{"formula": "WGeSi", "sg": "I4mm", "xc": "DFT (r2SCAN)", "cell length a [Å]": 3.268, "c-axis length [Å]": 7.993, "mass per unit volume [g/cm^3]": 11.07, "mean nearest-neighbor separation [Å]": 2.620, "shortest Ge–neighbor distance in the first coordination shell [Å]": 2.612, "longest Ge bond length in the first coordination shell [Å]": 2.694}
{"formula": "h-boron nitride", "sg": "P63/mmc", "xc": "rev-vdW-DF2", "B_0 [GPa]": 138, "measured": "bulk modulus = 27.4 GPa (hexagonal layered, AA' stacking, 300 K, high-pressure powder XRD in diamond anvil cell)"}
{"formula": "K2AlBZrO6", "sg": "R3m", "xc": "RPBE", "formation energy from the elements [eV per atom]": -2.41}
{"formula": "anatase-type zirconium dioxide", "case": "-1% equibiaxial strain in (110)", "xc": "DFT (PBEsol)", "electron effective mass [m_e]": 0.60}
{"formula": "lithium aluminum telluride", "sg": "R-3m", "xc": "mBJ", "hole effective mass m_h* harmonically averaged over directions [m_e]": 0.386}
{"formula": "SbPbAsO6", "sg": "P312", "xc": "PBEsol0", "calculated band-gap energy [eV]": 3.84}
{"formula": "monoclinic sodium hydroxide", "xc": "AM05", "G_VRH [GPa]": 16.34, "modulus of elasticity (Hill average) [GPa]": 39.50, "Voigt-Reuss-Hill Poisson ratio ν_VRH": 0.209, "longitudinal wave speed c_L in a polycrystal [km s⁻¹]": 4.671, "polycrystalline shear wave velocity [km s⁻¹]": 2.834}
{"formula": "CsBa2PI2", "sg": "P-6m2", "case": "strained +3.38% in shear between [0001] and [11-20]", "xc": "PBE+D3", "E(ε) − E(0) [meV/atom]": 1.785, "τ_shear [GPa]": 0.376}
{"formula": "Cd2SSe", "sg": "P4/mmm", "xc": "DFT (PBEsol)", "formation energy from the elements [eV per atom]": -0.49}
{"formula": "CoPtNi", "sg": "P3m1", "xc": "DFT (PBEsol)", "V/N [Å³/atom]": 12.3}
{"formula": "Ga2AlAs2Sb", "sg": "Imm2", "case": "under uniaxial strain of -2.25% in the [100] direction, other dimensions fixed", "xc": "DFT (LDA)", "E(ε) − E(0) [meV/atom]": 5.277, "applied uniaxial stress (σ > 0 for tension) [GPa]": -3.084}
{"formula": "LaCrZn4", "sg": "P-62m", "xc": "DFT (PBE)", "highest spin moment of any atom [μB]": 3.380}
{"formula": "MnCo2Ge", "sg": "Fm-3m", "xc": "DFT (r2SCAN)", "formation energy from the elements [eV per atom]": -0.31, "measured": "formation enthalpy = -127 kJ/mol (give or take 0.031, at 298 K, by direct synthesis calorimetry)"}
{"formula": "MgS", "sg": "P63mc", "xc": "DFT (PBE)", "hole effective mass m_h* harmonically averaged over directions [m_e]": 0.767}
{"formula": "TaW3", "sg": "P2/m", "xc": "DFT (PBEsol)", "remark": "doubtful: it includes the strain energy of another functional's geometry", "formation energy from the elements [eV per atom]": -0.07}
{"formula": "NiAs-type IrSn", "sg": "P63/mmc", "xc": "rSCAN", "average DOS within approximately ±0.2 eV of the Fermi level [states/eV per atom]": 0.379, "⟨v_F⟩ [10⁵ m/s]": 8.073}